Computed values

formula  symmetry  case  method  remark  result  measured
titanium niobium carbide TiNbC₂  P6₃/mmc  -  PBEsol  -  logarithmically averaged phonon energy ħω_log 31.8 meV; clean-limit London penetration depth 71 nm; coherence length ξ of the defect-free superconductor 11 nm; spread of SC gap Δ(k) over the FS 17 %; product λ⟨ω²⟩ of EPC constant and mean square phonon frequency 1790 meV²  -
calcium iridium carbide Ca₃IrC₄  C2/m  non-spin-polarized  r2SCAN  -  theoretical Eg 0.00 eV  -
YAl  Pm-3m  -  r2SCAN  -  flat-surface solar absorptance 42 %; quasi-static Q_LSPR (−ε1/ε2) at 633 nm 0.05; R at 633 nm 62 %; visible light transmittance of a film 10 nm thick 15 %; reflectivity difference ΔR between polarisations at λ = 633 nm 0 points; avg. imaginary dielectric constant from band-to-band transitions (800–2500 nm) 19.0  -
Hg-In compound HgIn₃  R-3m  -  isotropic Eliashberg theory in PBEsol  -  isotropic Migdal–Eliashberg critical temperature 4.4 K  -
zirconium tin sulfide ZrSn₂S₆  C2/m  -  r2SCAN  -  optical permittivity ε_opt 6.79; frequency of the lowest-lying optical mode 35 cm⁻¹; highest optical phonon frequency for q → 0 including the nonanalytic term 353 cm⁻¹; maximum refractive index n over all polarization directions 2.86; maximum principal-axis Born charge Z* for Zr 7.43 e  -
Ca-Mg-Cd compound Ca₂MgCd₂  I4/mmm  -  r2SCAN  -  mean atomic volume 27.5 Å^3/atom  -
Pb2ZrTiO6  R3  -  a calculation of effective masses (r²SCAN on HSE06's structure, without spin-orbit coupling)  -  minimum eigenvalue of the hole effective-mass tensor 0.76 m₀; hole effective mass in the heaviest direction 0.81 m₀; splitting between the top two valence bands at the VBM 0.99 eV; minimum CB to CB+1 separation ΔE_min around the CBM 0.11 eV; minimum splitting between the top two valence bands near the VBM 0.89 eV  -
potassium thallium chloride K₂TlCl₃  P4/mmm  -  r²SCAN+rVV10  without LO-TO splitting  top zone-centre optical mode 195 cm⁻¹  -
Zn-Al compound Zn₈Al  R-3m  -  r2SCAN  -  Allen-Dynes logarithmic average frequency ωln calculated with the r2SCAN functional 12.1 meV; r2SCAN London penetration depth λL in the clean limit 30 nm; r2SCAN superconducting coherence length in the clean limit 1656 nm; λep⟨(ħω)²⟩ with the r²SCAN functional 137 meV²  -
mercury zinc oxide HgZn₃O₄  P2₁  -  HSE06  -  theoretical min. direct gap 2.01 eV  -
rubidium tantalum copper phosphide Rb₅TaCu₂P₄  P-1  -  r2SCAN  -  magnetization M 0.00 μB per atom  -
CsNbI6  F-43m  -  r²SCAN+rVV10  -  mean atomic volume 46.0 Å^3/atom  -
Hg(SCN)2  C2/m  -  HSE06  -  theoretical min. direct gap 3.58 eV  -
Sr2CdAs2  Pmmn  -  HSE06  -  mean atomic volume 29.0 Å^3/atom  Sr2CdAs2 (Cmc21): volume 28.52 Å³/atom (150 K, diffraction)
yttrium vanadium germanide YVGe₃  P6₃/mmc  -  PBE  -  theoretical density 6.42 g cm⁻³; E_compound − E_competing phases 59 meV per atom; cohesive energy Ec 4.61 eV atom⁻¹; DOS(EF) 0.39 per eV per atom  -
NbS₃Se₃Ti  Pm  -  optB88-vdW  -  theoretical density 4.90 g cm⁻³; DOS(EF) 0.20 per eV per atom  -
Li-Au-Sn compound Li₂Au₃Sn  P-3m1  -  PBEsol  -  logarithmically averaged phonon energy ħω_log 6.7 meV; clean-limit London penetration depth 36 nm; coherence length ξ of the defect-free superconductor 1130 nm; product λ⟨ω²⟩ of EPC constant and mean square phonon frequency 89 meV²  -
Hf3Bi  I4/mmm  -  r2SCAN  -  maximum magnetic moment on an individual atom 0.23 μB; volume magnetization μ0M 0.07 T; absolute value of the spin polarization at EF 14 %; energy of the lowest non-ferromagnetic order relative to the ferromagnetic state 5.6 meV per magnetic atom  -
F₆NOP  R3  -  optB86b-vdW  -  theoretical density 2.68 g cm⁻³; E_compound − E_competing phases -18 meV per atom  -
Li-Ru-Al compound LiRu₃Al₄  Pmmm  -  r2SCAN  -  theoretical density 6.46 g cm⁻³; E_compound − E_competing phases 23 meV per atom; cohesive energy Ec 5.00 eV atom⁻¹; DOS(EF) 0.33 per eV per atom  -
LuCo2B2  I4/mmm  -  r2SCAN  -  modulus of rigidity 127.4 GPa; elastic modulus 299 GPa  -
B₂NaO₆Ta  R-3  -  HSE06  -  optical permittivity ε_opt 3.10; lowest Γ-point optical vibrational wavenumber 134 cm⁻¹; highest optical phonon frequency for q → 0 including the nonanalytic term 1454 cm⁻¹  -
niobium vanadium oxide NbVO₅  Pmn2₁  -  r²SCAN, of the electrons alone  -  double refraction 0.219; index of refraction 2.258  -
sodium yttrium chloride Na₃YCl₆  R-3  -  r²SCAN, of the electrons alone, at long wavelengths  -  double refraction 0.045; index of refraction 1.593  -
Mg-Ir-Al compound MgIr₂Al  Pmma  -  r2SCAN  -  mean atomic volume 14.0 Å^3/atom  -
manganese zinc arsenide Mn₂ZnAs₂  P2/m  -  r2SCAN  -  theoretical density 5.30 g cm⁻³; E_compound − E_competing phases 54 meV per atom; cohesive energy Ec 3.04 eV atom⁻¹  -
ZnSnF6  R-3  -  r²SCAN, with polar phonons by Feynman's polaron  -  Fröhlich polaron mass for electrons 1.198 m₀  -
YPtIn2  Cmcm  -  r2SCAN  -  flat-surface solar absorptance 44 %; quasi-static Q_LSPR (−ε1/ε2) at 633 nm 0.08; R at 633 nm 57 %; visible light transmittance of a film 10 nm thick 24 %  -
LiPH2S2  C2/m  -  r²SCAN+D4  without LO-TO splitting  top zone-centre optical mode 2404 cm⁻¹  -
hafnium niobium nitride HfNbN₂  P6₃/mmc  -  PBEsol  -  mean atomic volume 10.9 Å^3/atom  -
InSnCl3  Pnma  -  r²SCAN+rVV10  -  magnetization M 0.00 μB per atom  -
calcium bismuth chloride Ca₃BiCl₃  Pm-3m  -  r²SCAN+rVV10  -  mean atomic volume 30.3 Å^3/atom  -